Calculated properties

According to GGA-PBEsol, the (11-20) facet of trigonal Cd2Hg2SeTe3 [#156] (11.3 Å thick film) has an ionisation energy of 5.22 eV.
According to GGA-PBEsol, a sheet of Hf3S4Se2 (remark: doubtful) has an ionisation energy of 5.89 eV.
At the r²SCAN level, the (100) facet of tetragonal PbSeSnTe [#129] (8.8 Å thick film) shows an ionisation energy of 4.51 eV.
According to GGA-PBEsol, the (010) facet of monoclinic O7Sc2SiTi [#8] (4.4 Å thick film) has an ionisation energy of 5.14 eV.
According to r2SCAN+D3(BJ), a nanosheet of 3R-S2W [#160] (1-layer) has an ionisation energy of 5.89 eV. Experimentally, S2W (R3m) has an ionisation energy of 5.74 eV (film, 1 layer).
According to HSEsol, a nanosheet of Pt2SSe7Sn2 (remark: doubtful) has an ionisation energy of 6.13 eV.
According to PBE0@PBE, the (010) surface of SnGeO4 [P21/c] (4.7 Å film) has an ionisation energy of 9.93 eV.
According to GGA-PBEsol, the (100) surface of SnGeSi4 [Imm2] (6.0 Å film, hydrogen-capped) has an ionisation energy of 4.55 eV.
According to PBEsol+D3, a nanosheet of monoclinic BiSbTe3 [#12] (2-layer) has an ionisation energy of 4.70 eV.
At the optB88-vdW level, the (0001) facet of corundum-type O3Rh2 (6.9 Å thick film) shows an ionisation energy of 5.11 eV.
According to GGA-PBEsol, a nanosheet of orthorhombic Ge2SSe [#26] (2-layer) (remark: doubtful) has an ionisation energy of 4.65 eV. In the lab, Ge2SSe (alloy, Pnma) shows an ionisation energy of 5.6 eV (XPS).
According to GGA-PBE, the (010) facet of monoclinic MoO6TiZn [#8] (3.7 Å thick film) has an ionisation energy of 7.39 eV.